Simulation summary

Within DFT (LDA), the (100) surface of CGeSi2 (space group C2, monoclinic) (slab thickness = 12.0 Å) is found to have a calculated min. direct gap of 0.537 eV.
Within HISS+SOC, the (010) surface of BaS3 (space group Aea2, orthorhombic) (slab thickness = 8.6 Å) is found to have a calculated min. direct gap of 3.083 eV. When BaS3 (P-421m) is measured, the optical gap is 2.6 eV (give or take 0.1, at room temperature, from a Tauc plot of transmittance, on a polycrystalline film).